Crystal & Theory & Volume [Å3/atom] & lab value \\
\hline
antifluorite magnesium plumbide & LAK & 28.2 & volume = 26.62 Å³/atom (diffraction) \\